Computed values

| crystal | symmetry | system | theory | volume [Å³/atom] | lab value |
|---|---|---|---|---|---|
| ordered W₀.₅Mo₀.₅Sb | P6̄m2, #187 | +0.8% biaxial strain parallel to (101̄0) | DFT-PBE | 20.2 | - |
| Cd₅ZnS₆ | P3m1, #156 | +1% biaxial strain parallel to (0001) | CHGNet 0.3.0 (machine-learned potential) | 25.4 | - |
| beta-trisilicon tetranitride | - | +1.5% biaxial strain parallel to (0001) | GFN1-xTB (tight binding) | 11.6 | unstrained Si3N4 (P63/m): volume 10.42 Å³/atom (diffraction) |
| CO2 | P6322 | - | r2SCAN+D3(BJ) | 8.6 | CO2 (Pa-3): volume 14.82 Å³/atom (150 K, diffraction) |
| In₅AlN₆ | Cm, #8 | +2.25% strain applied along the [100] axis | GFN1-xTB (tight binding) | 16.6 | - |
| ZrW₂MoN₄ | P2/m, #10 | - | DFT-PBEsol | 10.4 | - |
| Mn₆SnGeC₂ | P4/mmm, #123 | +2% strain applied along the [001] axis | SevenNet-0 (machine-learned potential) | 11.5 | - |
| Ba₂ZrTiO₆ | Fm3̄m, #225 | 15 GPa | DFT (LDA) | 12.4 | - |
| Al4NPSb2 | R3m | at 0.5 GPa | DFT-PBEsol | 21.5 | - |
| zincblende lithium chloride | - | - | SevenNet-0 (machine-learned potential) | 21.1 | LiCl (Fm-3m): volume 17.00 Å³/atom (diffraction) |
| Al₅InAs₃P₃ | P1, #1 | - | GFN1-xTB (tight binding) | 22.1 | - |
| MoRu | P6̄m2, #187 | - | DFT-PBE | 14.9 | - |
| AuCuSn₈ | C222, #21 | -0.5% biaxial strain parallel to (001) | optB88-vdW | 25.4 | - |
| Pt₂Ge | P6₃/mmc, #194 | 20 GPa | MACE-MPA-0 (machine-learned potential) | 14.4 | - |
| CoPtNi2Al4 | I4/mmm | -1% biaxial strain in the (001) plane | DFT-PBE | 12.7 | - |
| TiO2 | Fd-3m | - | DFT (r2SCAN) | 24.2 | TiO2 (P42/mnm): volume 10.39 Å³/atom (diffraction) |
| In3GaSe3S | P3m1 | +1.5% biaxial strain in the (0001) plane | PET-MAD-S 1.6+D3(BJ) (machine-learned potential) | 27.8 | - |
| w-boron nitride | P6₃mc, #186 | +1.6% biaxial strain parallel to (101̄0) | revPBE | 6.2 | unstrained BN (F-43m): volume 5.91 Å³/atom (diffraction) |
| SnCdS₂ | P4/mmm, #123 | - | DFT-PBE | 23.1 | - |
| ordered ZnS₀.₅Se₀.₅ | P3m1, #156 | 3 GPa | PET-OMat-S+D3(BJ) (machine-learned potential) | 20.2 | - |
| ordered In₀.₅Al₀.₅Sb | P3m1, #156 | +1.2% biaxial strain parallel to (0001) | DFT-PBE | 33.8 | - |
| SrLuAl₄Ge₄ | P2/m, #10 | +1.6% biaxial strain parallel to (001) | PET-MAD-S 1.6 (machine-learned potential) | 21.9 | - |
| RuO4 | C2/c | - | rev-vdW-DF2 | 15.3 | - |
| LaH₂F | P6/mmm, #191 | - | DFT (LDA) | 16.7 | - |
| GeSc₂SeTe₃ | R3m, #160 | - | vdW-DF | 31.5 | - |
| Ga₂S₂Te | I4₁md, #109 | - | DFT-PBEsol | 25.5 | - |
| In₄GeO₈ | C2/m, #12 | - | MACE-MPA-0 (machine-learned potential) | 14.1 | - |
| In₃GaPAs₃ | R3m, #160 | -1.5% strain applied along the [112̄0] axis | DFT-PBEsol | 26.0 | - |
| cubic trilithium bismuthide | - | - | DFT-PBE | 19.0 | - |
| Hf₄Pt₃NiGe₄ | R3m, #160 | - | MACE-MPA-0 (machine-learned potential) | 18.9 | - |
| In7N5As2 | R3m | - | DFT-PBEsol | 18.5 | - |
| rhombohedral LaAlO3 | R-3c | - | DFT (LDA) | 10.6 | volume 10.85 Å³/atom (diffraction) |